Simulation summary

## M-type GdTaO4 (space group C2/c), Cd substituting for Gd, 1 in 4
hybrid DFT (HSE06) results
remark: doubtful: it includes the strain energy of another functional's geometry
ΔE_sub: 9.6 eV

## TaNbV2O6 (space group R3), Zr substituting for Ta, 1 in 4
DFT (r2SCAN) results
cell length a: 5.148 Å
lattice constant c: 14.59 Å
doped-site bond distance d_avg, averaged over the 6 nearest neighbours: 2.119 Å
relative change in volume per atom: 0.646 %

## RhPdNiAl (space group F-43m), (110) surface, 8.4 Å film
DFT (r2SCAN) results
DOS within ~0.2 eV of EF: 0.685 states/eV per atom
electron spin polarization in an energy window around EF: -66.66 %
largest local spin magnetic moment μ_spin: 0.939 μB

## Ti3Nb3Si4 (space group Amm2)
vdW-DF3-opt1 results
DOS within ~0.4 eV of EF: 0.426 states/eV per atom

## Au2AgIn2 (space group Pmmn), neutral In vacancy (10-fold site), 30-atom cell
vdW-DF-cx results
DOS within ~0.4 eV of EF: 0.335 states/eV per atom

## Al3B2As5 (space group Imm2, no. 44), (1 0 0) surface, 5.6 Å thick layer
hybrid DFT (HSE06) results
avg. NN distance rNN: 2.191 Å
slab thickness d between the centres of the outermost atoms: 4.297 Å
shortest interatomic distance d_min: 2.032 Å

## La5Pb3Sb (space group P63/mcm), Sn substituting for Pb, 16.7% Sn
AM05 results
DOS within ~0.4 eV of EF: 0.910 states/eV per atom

## Cu2AlBS4 (space group C2, no. 5)
DFT (r2SCAN) results
median optical transition energy: 6.481 eV

## V3Pd5 (space group Cmmm, no. 65), Ti(V) defect (next to 8 Pd and 4 V), 1 of 12 replaced
HSE12s results
DOS within ~0.4 eV of EF: 0.713 states/eV per atom

## HfTi2MoN4 (space group P-3m1, no. 164), neutral Vac(N) defect (next to 3 Mo and 3 Ti), 32-site supercell, all Δμ = 0 relative to the elemental phases
rMS-RPBEl results
remark: doubtful: it includes the strain energy of another functional's geometry
formation energy: 2.7 eV

## ordered InP0.4Sb0.6 (space group Imm2, no. 44)
PET-OMat-S (machine-learned potential) results
E_f: -0.1 eV/atom

## Ba2NH (space group P-3m1)
hybrid DFT (HSE06) results
calculated bandgap energy: 2.4 eV

## Zr4AuC2As (space group P-6m2), Hf substituting for Zr (site 2 of 2), 1 in 16
PET-OMAD-S (machine-learned potential) results
ΔE_sub: 0.0 eV

## α-NiMoO4, Al(Ni) defect (site 1 of 2), 1 of 4 replaced
DFT (PBEsol) results
calculated largest energy gap near the Fermi level: 0.769 eV
calculated energy separation between the highest filled and lowest empty states: 0.000 eV
measured: undoped NiMoO4 (monoclinic alpha-NiMoO4, C2/m): band gap 2.35 eV (powder, UV-Vis absorption)

## CdSnPAs (space group P1, no. 1), Se(P) defect, 1 of 10 replaced
hybrid DFT (HSE06) results
calculated largest energy gap near the Fermi level: 0.552 eV
calculated energy separation between the highest filled and lowest empty states: 0.000 eV

## In2GaAlSb4 (space group P-4m2, no. 115), neutral Ga(In) defect, 32-site supercell, all Δμ = 0 relative to the elemental phases
DFT (PBEsol) results
formation energy: -0.1 eV

## Ta4ZnGaC2 (space group P-6m2, no. 187), (11-20) surface, 7.7 Å thick layer
DFT (PBEsol) results
surface energy per unit area: 2.9 J/m²

## CaMg6Cu6 (space group C2/m, no. 12), Zn(Cu) defect (site 2 of 2), 1 of 12 replaced
DFT-LDA results
DOS within ~0.4 eV of EF: 0.408 states/eV per atom

## CoNi3Cu2Al6 (space group Amm2), neutral Cu-on-Ni antisite (site 1 of 3), 24-atom cell
DFT-LDA results
remark: doubtful
total spin magnetic moment of the cell: 0.000 μB
largest local spin magnetic moment μ_spin: 0.000 μB

## CeTiGe (space group P4/nmm, no. 129), (1 0 0) surface, 10.0 Å thick layer
DFT (PBEsol) results
work function φ: 3.4 eV

## ordered Mg0.8Zn0.2Ag, thin film exposing the (110) face, thickness ≈ 9 Å
HSE12s results
calculated bandgap energy: 0.0 eV

## Sc3CuZn3Si2 (space group P-62m, no. 189), (10-10) surface, 16.6 Å thick layer
r2SCAN+D3(BJ) results
calculated bandgap energy: 0.0 eV

## Mg2ZnCd3SeSTe4 (space group Cm, no. 8)
DFT (r2SCAN) results
calculated bandgap energy: 1.5 eV

## ordered Sn0.5Ge0.25Si0.25 (space group P-6m2, no. 187)
HISS results
DOS within ~0.4 eV of EF: 0.011 states/eV per atom